Simulation summary

Crystal	Symmetry	Case	Method	Remark	Result	experimental value
Al3As2Sb	P3m1	-1.5% biaxial strain in the (11-20) plane	r2SCAN	-	computed Eg (direct) 1.050 eV	-
trigonal MoSeS	P-3m1	under uniaxial strain of -1.5% in the [11-20] direction	LDA	-	computed Eg (direct) 0.820 eV	-
SnZrSe4	I-4	+3% biaxial strain in the (001) plane, other dimensions held	PBE	-	computed Eg (direct) 1.016 eV	-
orthorhombic Pb2ZrTiO6	Pmm2	under biaxial strain of +1.6% in the (001) plane	WC	-	computed Eg (direct) 2.283 eV	-
antifluorite Mg2Sn	Fm-3m	under 4 GPa	r²SCAN0	-	computed Eg (direct) 3.452 eV	Mg2Sn (Fm-3m) at ambient pressure: smallest direct gap = 1.2 eV
monoclinic YSc3GaN5	Cm	-	r2SCAN	-	computed Eg (direct) 1.627 eV	-
triclinic HFeO2	P-1	under 6 GPa	HSE06	-	computed Eg (direct) 3.430 eV; maximum local spin moment 4.151 μB	HFeO2 (Pnma) at ambient pressure: ordered moment = 3.8 μB (powder, for Fe, quoted from Bocquet and Kennedy)
trigonal MgZnO2	P3m1	under uniaxial strain of -0.8% in the [11-20] direction	HSE06@PBE	-	computed Eg (direct) 3.450 eV	MgZnO2 (alloy, P63mc): band gap = 4.5 eV (film)
trigonal YbMg2Bi2	P-3m1	-	HSE06	4f levels left out	computed Eg (direct) 0.904 eV	band gap = 0.3 eV (powder, thermal gap from Arrhenius fit of intrinsic resistivity)
trigonal Pb2Bi2Se5	P-3m1	under biaxial strain of +1% in the (0001) plane	rev-vdW-DF2	-	computed Eg (direct) 0.348 eV	-
rutile TiO2	-	under biaxial strain of +2.4% in the (110) plane	HSEsol	-	computed Eg (direct) 3.142 eV	unstrained TiO2 (rutile, P42/mnm): smallest direct gap = 3.2 eV
tetragonal CaSrHf2O6	P4/mmm	-	PBE	-	computed Eg (direct) 3.872 eV	-
monoclinic In2Si2O7	C2/m	constrained to the Sc2Si2O7 lattice	PBE	-	computed Eg (direct) 3.099 eV	-
orthorhombic MgZn3O4	Pmm2	-	HSE06@PBE	-	computed Eg (direct) 3.016 eV	MgZn3O4 (alloy, P63mc): band gap = 3.83 eV (film, optical absorption)
4H-SiC	P63mc	+2.25% biaxial strain in the (0001) plane	GW (G₀W₀@PBEsol)	-	computed Eg (direct) 4.272 eV	unstrained SiC (cubic, F-43m): smallest direct gap = 6.0 eV (300 K)
Cs2AgAlBr6	Fm-3m	-	PBE	-	computed Eg (direct) 1.181 eV	-
Y3InN4	I4/mmm	-	LDA	-	computed Eg (direct) 0.752 eV	-
orthorhombic Hf3GeO8	Cmmm	-	HSE06	-	computed Eg (direct) 2.863 eV	-
rhombohedral LiNb2AgO6	R32	under uniaxial strain of +2% in the [0001] direction	HSE06@PBE	-	computed Eg (direct) 3.306 eV	-
trigonal B2NP	P3m1	under biaxial strain of +2% in the (11-20) plane	GW (G₀W₀@PBE)	-	computed Eg (direct) 1.535 eV	-
monoclinic Y3In2Al3N8	Cm	under biaxial strain of -2.4% in the (001) plane	HSE06@PBE	-	computed Eg (direct) 2.563 eV	-
monoclinic ZnPbSn2O6	Cm	-	PBE0@PBE	-	computed Eg (direct) 4.063 eV	-
cristobalite-like GeSe2	I-42d	-	HSE06	-	computed Eg (direct) 2.506 eV	GeSe2 (P21/c): band gap = 2.5 eV (crystalline)
spinel Mg2SiO4	-	-	PBEsol	-	computed Eg (direct) 4.661 eV	Mg2SiO4 (forsterite, Pnma): band gap = 7.8 eV
monoclinic SnGe3O8	C2/m	under uniaxial strain of -1% in the [001] direction	HSE06@PBE	-	computed Eg (direct) 3.432 eV	-
monoclinic InBN2	Cm	-	r²SCAN0	-	computed Eg (direct) 2.904 eV	-
tetragonal In2Ga5N7	I-4m2	(001) plane strained biaxially by +1.6%, remaining dimensions unchanged	PBEsol	-	computed Eg (direct) 0.615 eV	-
rhombohedral ScSb3Se3Te3	R3m	-	GW (G₀W₀@PBE)	doubtful: the step to a band edge, which was taken from another method's bands, may not hold here	computed Eg (direct) 0.489 eV	-
orthorhombic CaSrTi2O6	Pmm2	under uniaxial strain of +2.25% in the [100] direction	r²SCANh	-	computed Eg (direct) 3.476 eV	-
rhombohedral InScZnO4	R3m	under uniaxial strain of +3% in the [1-100] direction	HSE06	-	computed Eg (direct) 3.407 eV	-
trigonal WSSe	P-3m1	(0001) plane strained biaxially by +3%, remaining dimensions unchanged	HSE06@PBE	-	computed Eg (direct) 1.831 eV	WSSe (alloy, P63/mmc): optical gap = 1.77 eV (1 layer, micro-photoluminescence peak)
hexagonal Ge3Si	P63mc	-	HSE06	-	computed Eg (direct) 0.893 eV	-